Simulation summary

1. VNbO4 (I41md): r²SCAN lattice constant a 6.625 Å, lattice constant c 6.021 Å
2. ordered Cd₀.₅Zn₀.₅S (R3m): GGA-PBE lattice constant a 4.013 Å, lattice constant c 19.87 Å
3. SnSi7 (P-4m2), Ga substituting for Si (site 3 of 4), 7.14% Ga: r²SCAN lattice constant a 3.945 Å, lattice constant c 11.25 Å, mean distance from the doped site to its 4 nearest neighbours 2.404 Å, change in volume per atom 0.823 %
4. ordered Mg₀.₂Cd₀.₈Se₀.₆Te₀.₄ (R3m): GGA-PBEsol lattice constant a 4.408 Å, lattice constant c 53.91 Å, density 5.305 g/cm³, mean distance to the nearest neighbour 2.666 Å, shortest distance between two atoms 2.630 Å
5. rock-salt silver monobromide: GGA-PBEsol lattice constant a 5.673 Å; vs measured: a = 5.77 Å (fcc)
6. InGaAlAs₃ (Cm): DFT-LDA lattice constant a 15.10 Å, lattice constant b 4.048 Å, lattice constant c 9.691 Å
7. IrPt₃Ge₂Si₂ (Pm): GGA-PBE lattice constant a 5.606 Å, lattice constant b 3.664 Å, lattice constant c 6.155 Å, β of the conventional cell 90.17 °
8. orthorhombic Ag₃Sn: GGA-PBEsol lattice constant a 4.787 Å, lattice constant b 5.923 Å, lattice constant c 5.124 Å; vs measured: a = 2.99, c = 4.81 Å (on the paper's own axes)
9. 4H-germanium (P6₃/mmc): GGA-PBE lattice constant a 4.067 Å, lattice constant c 13.33 Å, density 5.054 g/cm³, mean distance to the nearest neighbour 2.488 Å, shortest distance between two atoms other than H 2.485 Å; vs measured: a = 3.99, c = 13.107 Å (4-layer polytype, powder X-ray diffraction refinement); Ge (Fd-3m): density 5.327 g/cm³ (298 K, given as specific gravity)
10. C15 ZrV₂, titanium dopant on a zirconium site, 12.5% Ti: r²SCAN lattice constant a 7.310 Å, mean distance from the doped site to its 16 nearest neighbours 3.005 Å, change in volume per atom -1.069 %
11. Fe (Fmmm), under -1.2% of biaxial strain in the (110) plane: GGA-PBE lattice constant a 3.380 Å, lattice constant b 3.462 Å, lattice constant c 3.636 Å
12. PdCoNi (P3m1): GGA-PBEsol lattice constant a 2.594 Å, lattice constant c 6.201 Å, density 10.30 g/cm³, mean distance to the nearest neighbour 2.471 Å, mean distance from Pd to its 12 nearest neighbours 2.610 Å
13. ordered Sn₀.₁₂₅Si₀.₃₇₅Ge₀.₅ (Amm2), carbon dopant on a germanium site (next to 2 Si and 2 Sn), 1 in 16: GGA-PBE lattice constant a 4.014 Å, lattice constant b 8.049 Å, lattice constant c 11.34 Å, mean distance from the doped site to its 4 nearest neighbours 2.107 Å, change in volume per atom -4.140 %
14. Li₂Au₅ (C2/m): GGA-PBEsol lattice constant a 9.477 Å, lattice constant b 2.795 Å, lattice constant c 8.626 Å, density 14.59 g/cm³, mean distance to the nearest neighbour 2.737 Å, β of the conventional cell 95.83 °
15. 8H-zinc monosulfide (P6₃mc), nitrogen dopant on a sulfur site (site 4 of 4), 4.17% N: GGA-PBEsol lattice constant a 3.762 Å, lattice constant c 24.62 Å, mean distance from the doped site to its 4 nearest neighbours 1.962 Å, change in volume per atom -2.106 %
16. Si₂CGe (Cm), arsenic dopant on a germanium site (site 1 of 2), 12.5% As: GGA-PBEsol lattice constant a 11.37 Å, lattice constant b 3.424 Å, lattice constant c 6.208 Å, mean distance from the doped site to its 4 nearest neighbours 2.381 Å, change in volume per atom -0.097 %
17. barium zirconium oxide (P6₃/mmc), phosphorus dopant on an oxygen site (6-fold site), 1 in 18: GGA-PBEsol lattice constant a 5.983 Å, lattice constant c 15.01 Å, mean distance from the doped site to its 2 nearest neighbours 2.706 Å, change in volume per atom 2.386 %
18. MnP-type nickel monogermanide: DFT-LDA lattice constant a 5.273 Å, lattice constant b 3.408 Å, lattice constant c 5.693 Å, density 8.528 g/cm³, mean distance to the nearest neighbour 2.302 Å, shortest distance between two atoms 2.302 Å; vs measured: a = 5.4, b = 3.45, c = 5.85 Å (powder, X-ray diffraction, on the paper's own axes)
19. ordered In₀.₅GaAl₀.₅O₃ (R3), tin dopant on an indium site, 1 in 4: GGA-PBEsol lattice constant a 5.086 Å, lattice constant c 13.62 Å, mean distance from the doped site to its 6 nearest neighbours 2.170 Å, change in volume per atom 0.906 %
20. BaSrPd4As4 (C2/m), Si substituting for As (site 1 of 2), 1 in 12: GGA-PBE lattice constant a 11.30 Å, lattice constant b 4.485 Å, lattice constant c 8.985 Å, mean distance from the doped site to its 5 nearest neighbours 2.448 Å, change in volume per atom -0.671 %
21. TiSnSe₄ (P2₁/m): PBE+D3(BJ) lattice constant a 8.637 Å, lattice constant b 3.688 Å, lattice constant c 8.869 Å, density 5.689 g/cm³, mean distance to the nearest neighbour 2.590 Å, β of the conventional cell 94.54 °
22. M'-yttrium orthotantalate, lutetium dopant on an yttrium site, 1 in 4: GGA-PBE lattice constant a 5.112 Å, lattice constant b 5.533 Å, lattice constant c 5.296 Å, mean distance from the doped site to its 8 nearest neighbours 2.364 Å, change in volume per atom -0.805 %
23. ordered Hf₀.₂₅Zr₀.₅Ti₀.₂₅O₂ (Pm): GGA-PBEsol lattice constant a 6.346 Å, lattice constant b 3.945 Å, lattice constant c 9.461 Å
24. molybdic anhydride-II, fluorine dopant on an oxygen site (site 2 of 3), 4.17% F: r²SCAN+rVV10 lattice constant a 3.736 Å, lattice constant b 3.760 Å, lattice constant c 7.277 Å, mean distance from the doped site to its 2 nearest neighbours 2.042 Å, change in volume per atom -0.270 %
25. W3MoO12 (Amm2), F substituting for O (site 1 of 5), 1 in 24: GGA-PBE lattice constant a 5.350 Å, lattice constant b 10.70 Å, change in volume per atom -0.951 %
26. AlFe2Si (Fm-3m): GGA-PBEsol lattice constant a 5.573 Å, density 6.400 g/cm³, mean distance to the nearest neighbour 2.413 Å, shortest distance between two atoms 2.413 Å
27. Sc₅Al₂N₇ (R3̄m): GGA-PBE lattice constant a 3.114 Å, lattice constant c 53.34 Å
28. ordered In₀.₇₅Ga₀.₂₅Se₀.₅S₀.₅ (R3m): PBE+D3(BJ) lattice constant a 3.883 Å, lattice constant c 48.52 Å
29. LiNbO3-type zinc tin trioxide (R3c), gallium dopant on a zinc site, 1 in 8: GGA-PBEsol lattice constant a 5.297 Å, lattice constant c 14.10 Å, mean distance from the doped site to its 3 nearest neighbours 1.943 Å, change in volume per atom 0.940 %
30. ordered Ga₀.₇₅Al₀.₂₅P₀.₇₅As₀.₂₅ (R3m): GGA-PBEsol lattice constant a 3.888 Å, lattice constant c 38.12 Å, density 4.032 g/cm³, mean distance to the nearest neighbour 2.366 Å, shortest distance between two atoms 2.349 Å
31. tetragonal thallium indium telluride (I4/mcm): GGA-PBE lattice constant a 8.702 Å, lattice constant c 7.306 Å; vs measured: a = 8.494 Å
32. GaAl₂B₂N₅ (Cm): GGA-PBEsol lattice constant a 14.96 Å, lattice constant b 2.873 Å, lattice constant c 4.183 Å, β of the conventional cell 106.2 °